DFT results

- Sc3In (111) surface in No. 221, thickness t = 5.2 Å: GGA-PBEsol surface formation energy 1.3 J/m²
- ordered SnS1.5Se0.5 in No. 46, neutral interstitial S, pure-element reservoirs, 24-atom supercell: r2SCAN+rVV10 (remark: doubtful: it includes the strain energy of another functional's geometry) energy of formation 0.7 eV
- CoPdSi2 in P21, (001) surface, 13.8 Å film: r²SCAN E_vac − EF 4.9 eV
- ordered Cd0.2Zn0.8Se (11-20) surface in No. 160, thickness t = 4.0 Å: GGA-PBE ionization energy 5.7 eV
- TaW, (010)-cut slab, ~9 Å slab cut parallel to the {110} planes of the cubic parent structure: GGA-PBE E_vac − EF 4.8 eV
- Si3CGe2 in P3m1: GGA-PBEsol average volume per atom 17 Å3/atom
- TiSSe in No. 156, 2D sheet, number of layers: 2: LDA (remark: doubtful) E_vac − EF 5.6 eV
- HfO2 in P42/nmc, (100) surface, 7.2 Å film: PW91 E_vac − E_CBM 2.1 eV [experiment: HfO2 (phase not stated): electron affinity 2.7 eV]
- Ga2TeSe in R3m, sheet, 2 layers: PBEsol+D3 (remark: doubtful) E_vac − E_CBM 3.9 eV
- Ag in Fm-3m: EAM (force field) average volume per atom 17 Å3/atom [experiment: volume 17.05 Å³/atom (293 K, diffraction)]
- TaMo4 in No. 87: EAM (force field) average volume per atom 16 Å3/atom
- CuO in No. 186: LDA unit-cell edge length a 3.039 Å, cell length c 5.304 Å